formula & symmetry & case & theory & remark & result & measured \\
\hline
orthorhombic Ta$_{2}$HfV$_{2}$C$_{5}$(010) & #71 & 8.8 Å thin film & DFT (PBEsol) & - & work function 3.75 eV & - \\
monoclinic ordered Li$_{2}$Si$_{0.5}$Ge$_{0.5}$O$_{3}$ & #8 & - & HSE06@PBE & - & calculated smallest direct gap 6.413 eV & - \\
orthorhombic Hg$_{2}$K & #74 & neutral vacant Hg site (Va$_{\mathrm{Hg}}$), 24 atoms/cell & DFT (r2SCAN) & - & mean outward shift of the defect site's first shell of neighbours -0.008 Å; largest shift of a host atom 0.096 Å & - \\
trigonal ScGe$_{2}$SbSe$_{5}$ & #156 & freestanding sheet, 1 monolayer & DFT (PBE) & doubtful & electron affinity 5.38 eV & - \\
tetragonal ordered Ge$_{0.5}$Si$_{0.5}$S$_{2}$ & #82 & neutral native Si interstitial (Si$_{\mathrm{i}}$), 30-atom simulation cell, with respect to the elemental phases & PET-MAD-S 1.6 (machine-learned potential) & - & formation energy 2.46 eV & - \\
hexagonal Co$_{6}$WTa & #187 & - & SevenNet-l3i5 (machine-learned potential) & - & shear modulus (Hill average) 76.28 GPa; Young's modulus (Hill average) 210.4 GPa; elastic constant C11 402.8 GPa; elastic constant C12 249.4 GPa; elastic constant C13 212.4 GPa; elastic constant C33 453.4 GPa & - \\
rhombohedral cesium monoxide & #166 & - & HSE06@PBE & - & calculated smallest direct gap 2.371 eV & smallest direct gap = 2.2 eV (powder, 4.2 K, optical absorption) \\
Cd2MgZnS3Te & Pm & In substituting for Cd (next to 3 S and 1 Te), 1 in 8 & DFT (LDA) & doubtful: it includes the strain energy of another functional's geometry & substitution energy 0.95 eV & - \\
SnSi3Ge4 & P-43m & - & DFT (PBEsol) & - & lattice constant a 5.689 Å & - \\
tetragonal rhenium nitride tetrachloride & #79 & neutral vacant Cl site (Va$_{\mathrm{Cl}}$), 24-atom simulation cell, with respect to the elemental phases & rev-vdW-DF2 & - & formation energy 1.61 eV & - \\
rhombohedral cadmium(II) chloride & #166 & freestanding sheet, number of layers: 3 & revPBE+D3(BJ) & - & ionization potential 7.98 eV & - \\
orthorhombic Ta$_{2}$NbV$_{2}$C$_{5}$(001) & #71 & 23.0 Å thin film & revPBE & - & calculated band gap 0.00 eV & - \\